Simulation summary

Calculations on YSc2In3N6 in C2/m ((010) plane strained biaxially by +1.5%) with HSE03 yield a computed smallest direct gap of 2.888 eV.
With LDA, we obtain for Sc3Si6N11 in P4bm (constrained to the Y3Si6N11 lattice) a computed smallest direct gap of 2.443 eV.
With LDA, we obtain for ordered In0.25Al0.75N in Cm a computed smallest direct gap of 2.330 eV.
Calculations on Zn5S4Se in I-4m2 (-2.4% biaxial strain in the (001) plane) with HSEsol yield a computed smallest direct gap of 2.928 eV.
Calculations on ordered In0.75Ga0.25P in Amm2 ((001) biaxial strain, ε∥ = +1.5%, ε⊥ = 0) with HSE06@PBE yield a computed smallest direct gap of 1.167 eV. When In0.75Ga0.25P (P63mc) is measured, the band gap is 1.6 eV (nanostructure, 10 K, photoluminescence assigned to band-to-band emission).
Calculations on YLuO3 in P3m1 with HSE06@PBE yield a computed smallest direct gap of 5.945 eV.
Calculations on ordered CuBr0.5I0.5 in R3m with B3LYP yield a computed smallest direct gap of 2.448 eV.
Calculations on ScYAl2O6 in P-3m1 with PBE yield a computed smallest direct gap of 4.130 eV.
With PBEsol, we obtain for LaLuAl2O6 in R32 ((0001) plane strained biaxially by +1.2%) a computed smallest direct gap of 4.729 eV.
With rVV10, we obtain for HfPtSe4 in P2/m ((100) plane strained biaxially by +0.5%) (remark: doubtful: the gap is so narrow that the bands may be crossed or inverted) a computed smallest direct gap of 0.498 eV.
Calculations on YScAlN3 in P3m1 with HSE06 yield a computed smallest direct gap of 2.592 eV.
Calculations on a freestanding sheet of BiSbSe3 with HSE06@PBE yield a computed smallest direct gap of 1.532 eV.
With AM05, we obtain for potassium metaniobate in Amm2 a computed smallest direct gap of 2.919 eV.
With PBE, we obtain for tritin tetranitride in P31c a computed smallest direct gap of 0.363 eV. In the lab, Sn3N4 (γ, spinel, Fd-3m) shows a band gap of 1.55 eV.
Calculations on ordered Sb2S1.5Se1.5 in P2_1/m ((001) plane strained biaxially by -1%) with PBE+D3(BJ) yield a computed smallest direct gap of 0.948 eV. Experimentally, Sb2S1.5Se1.5 (alloy, Pnma) has a band gap of 1.33 eV (nanostructure, optical absorption).
With PBE, we obtain for gamma-tungstia a computed smallest direct gap of 1.208 eV. In the lab, it shows a smallest direct gap of 3.5 eV (direct optical gap, photoelectrochemical).